DFT results

Calculations on CsDyMgSe3 in Cmcm with hybrid DFT (HSE06) (remark: 4f levels left out) yield a calculated least direct gap of 3.40 eV and a calculated band gap with spin-orbit coupling of 3.20 eV.
Calculations on Tl2CdO2 in R-3m with hybrid DFT (HSE06) yield a calculated least direct gap of 2.20 eV.
With hybrid DFT (HSE06), we obtain for YSc3Se6 in R3 a calculated least direct gap of 2.33 eV and a calculated band gap with spin-orbit coupling of 2.08 eV.
With DFT (r2SCAN), we obtain for tellurium(IV) oxide in Pnma a calculated least direct gap of 3.55 eV. Experiment gives TeO2 (alpha-TeO2 (paratellurite), P41212) a smallest direct gap of 3.79 eV (powder, diffuse reflectance spectroscopy).
With hybrid DFT (HSE06), we obtain for NaLa2Al3Hf2O12 in I41/acd a calculated least direct gap of 5.76 eV, a density of 6.04 g/cm³ and an energy above competing phases of 18 meV/atom.
With hybrid DFT (HSE06), we obtain for Li2BeGeS4 in I-4 a calculated least direct gap of 4.21 eV.
Calculations on TlBO3 in Pnma with hybrid DFT (HSE06) yield a calculated least direct gap of 2.57 eV and a calculated band gap with spin-orbit coupling of 2.29 eV.
Calculations on SrSeO3 in Pnma with hybrid DFT (HSE06) yield a calculated least direct gap of 5.39 eV.